Calculated properties

Formula	Symmetry	System	experimental value	Theory	Remark	Result
sphalerite (ZnS)	-	+0.75% uniaxial strain parallel to [111]	unstrained ZnS (F-43m): volume = 19.84 Å³/atom (diffraction)	MACE-MPA-0 (machine-learned potential)	-	atomic volume 20.3 Å^3/atom
ordered W₀.₅Mo₀.₅B₂	P-6m2	-	-	SCAN	doubtful: it includes the strain energy of another functional's geometry	energy per atom referenced to the P-3m1-ordered phase with 14% unlike pairs 1.152 meV per atom
NiRuSi₄	R-3m	-	-	PBE	doubtful: it includes the strain energy of another functional's geometry	formation energy from the elements -0.31 eV/atom
ordered Ge₀.₅Si₀.₅O₂	P6₃mc	-	-	rigid-ion Morse (force field)	-	atomic volume 18.9 Å^3/atom